Computed values

- RbK2P (Fm-3m, cubic): HSE calculated E_gap 1.67 eV
- RuIn3 (P42/mnm, tetragonal), uniaxial ε_[100] = -2.4%, ε⊥ = 0: HSE (remark: doubtful: the k-points may have missed a band edge, or a crossing of bands) calculated E_gap 0.52 eV
- Pb3SeTe2 (P-3m1, trigonal): vdW-DF3-opt2 calculated E_gap 0.60 eV
- Li2SnGeTe4 (Cm, monoclinic): PBE0 calculated E_gap 1.79 eV
- Fe4Co4PtNi (Amm2, orthorhombic), 10 GPa: DFT-LDA calculated E_gap 0.00 eV
- Cs4IrS4 (C2/m, monoclinic): HSE (remark: not the ground state) calculated E_gap 0.91 eV
- C10H2F4O2S (P-1, triclinic), 1 GPa: HSE06+D3(BJ) calculated E_gap 4.19 eV
- Ga3NAs2 (I-4m2), +1.6% biaxial strain in the (001) plane, other dimensions held: r²SCAN calculated E_gap 0.00 eV
- Rb3K2LiP2 (R-3m, rhombohedral): HSE calculated E_gap 1.39 eV
- L12 Ni3Sn (Pm-3m, cubic), -1% (001) biaxial strain: HSE calculated E_gap 0.00 eV; vs experiment: unstrained Ni3Sn (P63/mmc): band gap 0 eV (metallic, no gap)
- Zn2SbTi3O8 (R-3m, rhombohedral), +1% (10-10) biaxial strain: HSE12+SOC calculated E_gap 0.00 eV
- MnFeNi4Ga2 (P4/mmm, tetragonal), uniaxial [001] strain of +3%: r²SCAN calculated E_gap 0.00 eV